| Compound | Space group | System | Theory | Remark | Result | measured |
|---|---|---|---|---|---|---|
| cubic Cs2TeBr6 | Fm-3m, no. 225 | using the Cs2TeI6 cell parameters | GGA-PBEsol | - | average nearest-neighbor distance ⟨d_NN⟩ 3.032 angstrom; average distance from the Br site to its first coordination shell 2.726 angstrom | - |
| Cu3Au-type VPt3 | - | - | DFT-LDA | - | V/N 14.2 A^3/atom | volume 14.49 Å³/atom (diffraction) |
| RuNbO4 | Cmmm | on the lattice of VNbO4 | GGA-PBE | - | net magnetization 0.15 μB/atom | - |
| SnZrS4 | - | sheet | revPBE | - | calculated smallest direct gap 1.002 eV | - |
| orthorhombic CoNiB | Ima2, no. 46 | - | GGA-PBEsol | - | maximum first-shell bond length around cobalt 2.661 angstrom | - |
| Mg6Zn2GaN | P4/mmm | - | PET-OMat-S (machine-learned potential) | - | V/N 20.8 A^3/atom | - |
| ZrPtS2Te2 | - | sheet | optB86b-vdW | doubtful | work function Φ 4.63 eV | - |
| hexagonal B2NSb | P-6m2, no. 187 | - | DFT-LDA | - | V/N 14.5 A^3/atom | - |
| trigonal ordered HfSe0.5Te1.5 | P3m1, no. 156 | - | GGA-PBE | - | density of states N(E) averaged over approximately E_F ± 0.2 eV 0.260 states/eV per atom | - |
| tetragonal ZrO2 | - | - | BLYP | - | min. optical phonon freq. at Γ (imag. as negative) 56.00 1/cm | - |
| monoclinic LaLuTa2O8 | C2, no. 5 | - | r2SCAN+rVV10 | - | direction-averaged hole mass m_h (harmonic mean) 2.040 m₀ | - |
| orthorhombic Na3VP2 | Ibam, no. 72 | - | GGA-PBE | - | ΔE_f -0.44 eV atom⁻¹ | - |
| In4NPAs2 | Cm | +2% biaxial strain in the (001) plane | GGA-PBE | - | V/N 25.4 A^3/atom | - |
| orthorhombic HfSn3O8 | C222, no. 21 | using the HfTi3O8 cell parameters | r²SCAN | - | conduction-band effective mass 0.37 m₀ | - |
| trigonal NaAu3Se2 | P-3m1, no. 164 | - | PBEsol+D3(BJ) | - | ΔE_f -0.11 eV atom⁻¹ | - |
| rhombohedral RuCo3GeSi3 | R3, no. 146 | under 7.5 GPa pressure | GGA-PBE | - | calculated band gap 0.00 eV | - |
| MgCdTe2 | P3m1 | +1.5% biaxial strain in the (0001) plane | GW (G0W0 from PBEsol) | - | calculated band gap 2.07 eV | - |
| tetragonal PbO | P4_2/mmc, no. 131 | - | r²SCAN | doubtful | density of states N(E) averaged over approximately E_F ± 0.2 eV 0.342 states/eV per atom; average Fermi velocity 2.585 10⁵ m/s | - |
| monoclinic ordered AlP0.75As0.25 | Cm, no. 8 | - | GGA-PBEsol | - | theoretical density 2.724 g/cc; average nearest-neighbor distance ⟨d_NN⟩ 2.376 angstrom; lattice parameter a 12.94 angstrom; lattice constant b 3.905 angstrom; unit-cell edge length c 6.756 angstrom; cell angle beta (conventional cell) 100.1 degrees | - |
| ScTiN2 | Pmmn | - | PET-MAD-S 1.6 (machine-learned potential) | - | bulk modulus B 238 GPa | - |
| Ge3C | C2/m | - | r²SCAN | - | calculated band gap 0.00 eV | - |
| Sn3Ge3N8 | R3 | - | PET-OMat-S+D3(BJ) (machine-learned potential) | - | bulk modulus B 120 GPa | - |
| cubic Te | Pm-3m, no. 221 | - | AM05 | - | density of states N(E) averaged over approximately E_F ± 0.2 eV 0.576 states/eV per atom; average Fermi velocity 15.44 10⁵ m/s | - |
| TiRuNi2Si8 | P2/m | - | PET-OMat-S (machine-learned potential) | - | ΔE_f -0.28 eV atom⁻¹ | - |
| tetragonal CaCu2PbSe4 | I-4, no. 82 | - | PBE+D3 | - | V/N 26.9 A^3/atom | - |
| cubic MgAg2 | Fd-3m, no. 227 | - | rVV10 | - | min. optical phonon freq. at Γ (imag. as negative) -37.16 1/cm | - |
| tetragonal ordered Sn0.5Si0.5O2 | I-4, no. 82 | +1% biaxial strain parallel to (110) | PBE+D3(BJ) | doubtful | direction-averaged hole mass m_h (harmonic mean) 4.691 m₀ | - |
| orthorhombic W2GeSiO8 | Cmm2, no. 35 | - | GGA-PBEsol | - | ΔE_f -1.99 eV atom⁻¹ | - |
| cubic Sr2CuSbO6 | Fm-3m, no. 225 | +2% [001] uniaxial strain | GGA-PBEsol | - | density of states N(E) averaged over approximately E_F ± 0.2 eV 0.308 states/eV per atom; largest local magnetic moment (spin contribution) 0.000 μB; strain energy per atom 0.642 meV/atom; axial stress under uniaxial loading (tensile positive) 0.922 GPa | - |
| monoclinic TiPt3Si4 | Pm, no. 6 | -0.75% biaxial strain parallel to (001) | r²SCAN | - | V/N 15.2 A^3/atom | - |
| tetragonal Li2CdSiS4 | I-4, no. 82 | -3% [001] uniaxial strain | WC | doubtful: it includes the strain energy of another functional's geometry | strain energy per atom -0.390 meV/atom | - |
| bcc Sr | - | - | PBE+D4 | - | density of states N(E) averaged over approximately E_F ± 0.2 eV 1.380 states/eV per atom; C11 11.28 GPa; C12 12.05 GPa; C44 9.36 GPa | - |